AuSnSb2 (Cmmm), external pressure of 2 GPa by rev-vdW-DF2 → mean Fermi velocity 9.168 10⁵ m/s
β-silver aluminum oxide by DFT-HSE06 → lattice constant a 5.451 Å, lattice constant b 6.976 Å, lattice constant c 5.406 Å, density 5.391 g/cm³, mean distance to the nearest neighbour 1.910 Å, mean distance from O to its 2 nearest neighbours 1.761 Å; vs experiment: a = 5.431, b = 6.98, c = 5.375 Å (diffraction, on the paper's own axes)
Sn5PbSi4Ge2 (P1) by MACE-MPA-0 (machine-learned potential) → bulk modulus 52 GPa
La6MoO12 (R-3), external pressure of 8 GPa by DFT-PBEsol → static permittivity 22.3
Sc2AsTe (P63/mmc), (0001)-plane biaxial strain: -3% by DFT-PBEsol (remark: without LO-TO splitting) → top optical phonon 280 cm-1
Mg2Sc2MoWO8 (C2/m) by DFT-r2SCAN (remark: not the ground state; doubtful) → hole mass (harmonic mean over directions) 1.587 m_e
Ca3GaN3 (P4/mmm) by MS0 → density of states within about 0.2 eV of the Fermi level 0.228 states/eV per atom
Cs2TeSOF4 (Cm) by OFR2 → volume 21.7 Å³/atom
CsKC8N6 (Cm) by DFT-PBEsol → static permittivity 4.0
LiTiRuSb (F-43m) by RPA@r2SCAN → energy of formation -0.61 eV/atom
RbTl2InBr4 (P2/m) by DFT-PBEsol → elastic Debye temperature 115.7 K
magnesium metagermanate ilmenite, [0001] axis strained uniaxially by -2% by HSE06+BSE → refractive index at 589 nm with excitons 1.907; vs experiment: unstrained MgGeO3 (phase not stated): refractive index 1.755 (at 589 nm, middle principal value)
NiAuBi3 (P21/m), sheared by +4.5% between the [010] and [001] axes by DFT-PBEsol → lowest optical phonon at the zone centre (negative if imaginary) 29.95 cm⁻¹
Ti4Zn (I4/mmm), -2.4% biaxial strain in the (100) plane by AM05 → density of states within about 0.2 eV of the Fermi level 1.116 states/eV per atom, energy relative to the unstrained cell 11.53 meV/atom, mean in-plane stress, positive in tension -4.875 GPa
ZnGeO3 (R-3), on the lattice of ZnHfO3 by DFT-PBEsol (remark: without LO-TO splitting) → top optical phonon 583 cm-1
RaF2 (radium fluoride) (Fm-3m) by optB88-vdW → theoretical band gap 5.86 eV
V2Co3Al (P4/mmm) by DFT-r2SCAN → volume 11.9 Å³/atom
Sb2S2Te (R-3m) by PBEsol+D3 → lowest optical phonon at the zone centre (negative if imaginary) 69.47 cm⁻¹
Ag2SiS3 (P21/c) by DFT-PBEsol → lowest optical phonon at the zone centre (negative if imaginary) 28.09 cm⁻¹, mean electronic relative permittivity 7.049, long-wavelength refractive index (mean over directions) 2.655
Au4CuIn (C2/m) by DFT-r2SCAN → mean distance from the Cu site to its 12 nearest neighbours 2.889 Å
Ag3GaP2O8 (C2/m) by DFT-r2SCAN → density 5.860 g/cm³, mean distance to the nearest neighbour 1.718 Å, lattice constant a 8.454 Å, lattice constant b 5.277 Å, lattice constant c 7.444 Å, β of the conventional cell 95.50 °
Sn3NO4F3 (R3) by DFT-r2SCAN → lowest optical phonon at the zone centre (negative if imaginary) 47.47 cm⁻¹, mean electronic relative permittivity 3.425, long-wavelength refractive index (mean over directions) 1.851
ZrAl2Mn3 (P4/mmm) by DFT-PBEsol (remark: doubtful: it relaxed to a cell whose proportions differ from the given one's by over 8%) → net moment 0.79 μB/atom
Cd2GaPN4 (Pmn21) by DFT-PBEsol → hole mass (harmonic mean over directions) 1.177 m_e, shear modulus (Hill average) 72.23 GPa, Young's modulus (Hill average) 189.2 GPa, Poisson's ratio (Hill average) 0.310, longitudinal speed of sound in a polycrystal 6.361 km/s